{"formula": "defect chalcopyrite Ga2CdTe4", "sg": "I-4", "experimental value": "volume 31.32 Å³/atom (diffraction)", "xc": "CHGNet 0.3.0 (machine-learned potential)", "volume [Å³/atom]": 34.1}
{"formula": "BaTi3O6", "sg": "P4/mmm", "xc": "vdW-DF-cx", "magnetic moment [μB/atom]": 0.17}
{"formula": "In3P2As", "sg": "Imm2", "case": "+3% uniaxial strain along [100]", "xc": "hybrid DFT (HSE06)", "calculated band gap [eV]": 0.64}
{"formula": "Sc2GeSi", "sg": "Amm2", "case": "+1% biaxial strain in the (001) plane", "xc": "DFT (r2SCAN)", "calculated band gap [eV]": 0.00}
{"formula": "Tl4C2TeSe", "sg": "R3m", "xc": "PBE+D3(BJ)", "formation energy [eV/atom]": 0.86}
{"formula": "NbTaN2", "sg": "P-6m2", "xc": "vdW-DF-C09", "lowest optical phonon at the zone centre (negative if imaginary) [cm⁻¹]": 151.9}
{"formula": "MgMnF4", "sg": "Cmmm", "case": "+1% uniaxial strain along [010]", "xc": "DFT (PBE)", "lattice constant a [Å]": 6.849, "lattice constant b [Å]": 6.934, "lattice constant c [Å]": 3.195, "density [g/cm³]": 3.397, "mean distance to the nearest neighbour [Å]": 2.046, "shortest distance from Mg to its first shell of neighbours [Å]": 2.010}
{"formula": "Ca3CTe", "sg": "Pm-3m", "case": "-2.25% uniaxial strain along [001]", "xc": "RPBE", "volume [Å³/atom]": 25.9}